Computed values

WC-type niobium mononitride, substitutional phosphorus impurity at the nitrogen site, biaxial ε∥ = -0.5% on (0001), doping level 1/27 by PBE -> lattice constant a 2.945 Å, lattice constant c 2.912 Å, mean distance from the doped site to its 6 nearest neighbours 2.344 Å, change in volume per atom 0.806 %
tetragonal Bi₂Pd by r2SCAN+D3(BJ) -> lattice constant a 3.363 Å, lattice constant c 12.99 Å; vs experimental value: a = 3.362, c = 12.983 Å (body-centred tetragonal beta phase)
MgY₂Ge₂ (space group #127), substitutional calcium impurity at the yttrium site, substitution level 1/12 by PBE -> lattice constant a 7.288 Å, lattice constant c 4.265 Å, mean distance from the doped site to its 15 nearest neighbours 3.398 Å, change in volume per atom 0.619 %
GaAlP₂ (space group #160), substitutional germanium impurity at the aluminum site, dopant: Ge, 14.3% by PBE -> lattice constant a 3.903 Å, lattice constant c 19.06 Å, mean distance from the doped site to its 4 nearest neighbours 2.428 Å, change in volume per atom 0.398 %
GdYBr₆ (space group #5) by PBE+D3(BJ) -> lattice constant a 7.114 Å, lattice constant b 12.29 Å, lattice constant c 6.789 Å, density 4.332 g/cm³, mean distance to the nearest neighbour 2.799 Å, β of the conventional cell 110.4 °
NbS2 (space group R-3m) by PBE+D3(BJ) -> lattice constant a 3.318 Å, lattice constant c 17.78 Å, density 4.615 g/cm³, mean distance to the nearest neighbour 2.466 Å, mean spacing of the layers 5.928 Å; vs experimental value: NbS2 (phase not stated): density 4.4 g/cm³
CoNi₃ (space group #65) by r2SCAN -> lattice constant a 4.900 Å, lattice constant b 7.056 Å, lattice constant c 2.450 Å
Hf₂TiSe₆ (space group #148) by PBE+D3(BJ) -> lattice constant a 6.314 Å, lattice constant c 18.00 Å, density 7.042 g/cm³, mean distance to the nearest neighbour 2.596 Å, mean spacing of the layers 6.002 Å
HfTiN (space group #65) by PBEsol -> lattice constant a 6.948 Å, lattice constant b 7.491 Å, lattice constant c 3.122 Å
SnSi₄C₅ (space group #82) by PBEsol -> lattice constant a 7.081 Å, lattice constant c 4.495 Å
MgCd₂Zn₃O₆ (space group #5) by PBE -> lattice constant a 10.67 Å, lattice constant b 4.787 Å, lattice constant c 6.759 Å, β of the conventional cell 108.2 °
Sb₂Se₃ (antimony triselenide), 2D sheet by PBE -> lattice constant a 4.035 Å, lattice constant b 10.57 Å, mean distance to the nearest neighbour 2.696 Å, height between the outermost atoms 5.824 Å, mean distance from Se to its nearest neighbour 2.708 Å